Simulation summary

Within RPBE, ReRh3 in P63/mmc, no. 194 is found to have an electronic DOS in a window of about ±0.2 eV centered on the Fermi energy of 1.137 states/eV per atom. As measured, unstrained MgLa2TiO6 (P21/c) has a volume of 12.10 Å³/atom (diffraction). double perovskite MgLa2TiO6 (-1.6% [100] uniaxial strain) was studied in DFT (PBEsol), where its average volume per atom equals 12.0 A^3/atom. Within SCAN, C15 CaIr2 in Fd-3m, no. 227 is found to have an electronic DOS in a window of about ±0.2 eV centered on the Fermi energy of 1.014 states/eV per atom. Within revPBE+D3(BJ), β-Sn3N4 in P63/m, no. 176 (-1% (0001) biaxial strain) is found to have an average volume per atom of 16.9 A^3/atom. Within r2SCAN meta-GGA, CaNi2V2O8 in R-3, no. 148 is found to have a largest single-site spin moment (m_max) of 1.640 μB. In experiments on unstrained SiO2 (P42/mnm), the optical gap is 8.75 eV (single crystal, 290 K, optical absorption threshold). Within HSE06@PBE, α-quartz SiO2 in P3221, no. 154 (-3.6% strain along the [0001] axis, no transverse cell relaxation) is found to have a theoretical minimum direct band gap of 7.918 eV. HfNb5CN5 in P3m1, no. 156 (P = 4 GPa) was studied in r2SCAN meta-GGA, where its volume change equals -1.528 %. Within DFT (PBEsol), NaLiSe2 in P-3m1, no. 164 is found to have a largest normal-mode wavenumber at the simulation cell's Brillouin-zone center of 260.0 cm⁻¹ and an energy difference ΔE with respect to the P63/mmc ordered configuration of -3.830 meV per atom. NbWMoSi6 in Fmm2 (+2.4% biaxial strain in the (001) plane, other dimensions held) was studied in DFT (PBEsol), where its electronic DOS in a window of about ±0.2 eV centered on the Fermi energy equals 0.303 states/eV per atom, its E_strain equals 25.45 meV per atom and its average in-plane stress (tensile positive) equals 11.84 GPa. WMoS2Se2 in P-6m2, no. 187 (-4.5% (0001) biaxial strain) was studied in MACE-MPA-0+D3(BJ) (machine-learned potential), where its E_strain equals 69.59 meV per atom and its average in-plane stress (tensile positive) equals -14.18 GPa. Within DFT (PBEsol), AgIn in P-6m2, no. 187 (+1.5% (0001) biaxial strain) is found to have a length of lattice vector a of 3.212 Å, a lattice parameter c of 4.532 Å, a calculated density of 9.131 g/cm³, a nearest-neighbor distance averaged over all atoms of 2.928 Å, a shortest bond length from In to its first coordination sphere of 2.928 Å and a distance from In to its farthest first-shell neighbor of 3.212 Å. Within SevenNet-l3i5 (machine-learned potential), Mg3Zn5O8 in Pm, no. 6 (Pm ordering, 46% unlike pairs) is found to have an average volume per atom of 12.3 A^3/atom. Mg5Zn3S8 in R3m, no. 160 was studied in DFT (PBEsol), where its calculated density equals 3.548 g/cm³, its nearest-neighbor distance averaged over all atoms equals 2.551 Å, its length of lattice vector a equals 3.624 Å, its lattice parameter c equals 70.89 Å and its S-site bond length averaged over the 6 nearest neighbours equals 2.561 Å. Zr2Al3C4 in P63/mmc, no. 194 (-2% (11-20) biaxial strain) was studied in DFT (PBE), where its electronic DOS in a window of about ±0.4 eV centered on the Fermi energy equals 0.112 states/eV per atom, its E_strain equals 12.84 meV per atom and its average in-plane stress (tensile positive) equals -8.669 GPa. Within AM05, Cr2MoO9 in P-3m1, no. 164 is found to have an electronic DOS in a window of about ±0.4 eV centered on the Fermi energy of 0.479 states/eV per atom. Experiment gives Fe (Im-3m) a longitudinal speed of sound of 5950 m/s (298 K, electrolytic iron), a transverse speed of sound of 3240 m/s (298 K, Armco iron) and a Debye temperature of 470 K (α, bulk). Within EAM (force field), bcc Fe is found to have an aggregate compressional wave velocity VP of 5.892 km s⁻¹, an aggregate shear-wave velocity VS of 3.194 km s⁻¹ and a ΘD (elastic) of 466.5 K.